With r2SCAN+rVV10, we obtain for C4Cl6Ge2O4Ru [P21/c, No. 14] a cell volume per atom of 21.2 A^3/atom. When it is measured, the volume is 22.58 Å³/atom (diffraction). Calculations on C3Ge4Si5 [Pm, No. 6] (under 8 GPa) with GFN1-xTB (tight binding) yield a cell volume per atom of 16.1 A^3/atom. Calculations on InOSm3 [Pm-3m, No. 221] with r2SCAN yield a cell volume per atom of 25.2 A^3/atom. With r2SCAN+D3(BJ), we obtain for HfPtTe4 [P1, No. 1] a cell volume per atom of 29.0 A^3/atom. With HSE06, we obtain for Ba5S2Se2Te [Immm, No. 71] a cell volume per atom of 36.4 A^3/atom. Calculations on Sc6CuTeSe [P-62m] with r2SCAN yield a cell volume per atom of 20.9 A^3/atom. With PET-OMat-S (machine-learned potential), we obtain for AsBaSr [I4/mmm, No. 139] a cell volume per atom of 35.7 A^3/atom. With SCAN+rVV10, we obtain for NaS4Sn2Y [P2/m, No. 10] a cell volume per atom of 23.4 A^3/atom. Calculations on H2Na2Te [C2/c, No. 15] with PBEsol+D3(BJ) yield a cell volume per atom of 18.2 A^3/atom. Calculations on Al4In2NdY [P4/mmm, No. 123] with MACE-MPA-0 (machine-learned potential) yield a cell volume per atom of 21.9 A^3/atom. Calculations on Ge5Sn [P21/m, No. 11] (under biaxial strain of +1.5% in the (001) plane) with GFN1-xTB (tight binding) yield a cell volume per atom of 26.0 A^3/atom. With MACE-MPA-0 (machine-learned potential), we obtain for FeLa2LiO6 [R-3, No. 148] (remark: not the ground state) a cell volume per atom of 11.9 A^3/atom. Calculations on C5W3Zr3 [Cm, No. 8] (under biaxial strain of +1% in the (001) plane) with PET-MAD-S 1.6 (machine-learned potential) yield a cell volume per atom of 12.7 A^3/atom. Calculations on C7H8N4S [P21, No. 4] (under 1 GPa) with r2SCAN+D3(BJ) yield a cell volume per atom of 9.3 A^3/atom. In the lab, C7H8N4S (P21) at ambient pressure shows a volume of 10.49 Å³/atom (296 K, diffraction). Calculations on Na2AlCoO4 [P2/m] with PBEsol yield a cell volume per atom of 9.4 A^3/atom. With LDA, we obtain for MnPtSe3S [Pm] (spins parallel) a cell volume per atom of 18.6 A^3/atom.